ScCsTe₂ (P6₃/mmc); HSEsol; calculated minimum direct band gap 2.135 eV; hole conductivity effective mass (directional harmonic mean) 0.350 mₑ; G_VRH 19.73 GPa; VRH Young's modulus 49.49 GPa; C11 55.33 GPa; C12 20.88 GPa
half-Heusler NiZrGe (F-43m), +3% biaxial strain parallel to (001), zero out-of-plane strain; GW (G0W0 from HSE06); calculated minimum direct band gap 1.879 eV
Al₃NP₂ (P6₃mc), at 7.5 gigapascals; PBEsol (remark: doubtful: the gap is so narrow that the bands may be crossed or inverted); calculated minimum direct band gap 0.056 eV
In2AlP2Sb (P3m1); HSE06 (remark: doubtful); calculated minimum direct band gap 0.204 eV
BaNa₄P₂ (R-3m), in the unit cell of Na₄RaP₂; HSE06; calculated minimum direct band gap 1.436 eV
K3Mg2F7 (I4/mmm); r2SCAN+D3(BJ)-ATM; calculated minimum direct band gap 7.949 eV
TiSi₃C₄ (R3m); RS-DDH; calculated minimum direct band gap 2.266 eV
ZnSrSi₂N₄ (I-4); GW (G0W0 from HSE06); calculated minimum direct band gap 3.752 eV
Ga3P2Sb (Imm2); DD-r2SCANH; calculated minimum direct band gap 1.506 eV [measured: Ga3P2Sb (alloy, F-43m): band gap 1.7 eV (film, spectroscopic ellipsometry)]
Al₂GaP₂Sb (I-4m2), at 3 gigapascals; HSE06; calculated minimum direct band gap 1.732 eV
SrZrSi2O7 (C2), +2% biaxial strain in the (001) plane, other dimensions held; HSEsol; calculated minimum direct band gap 6.201 eV
rhombohedral KNbO3 (R3m); QSGW; calculated minimum direct band gap 5.758 eV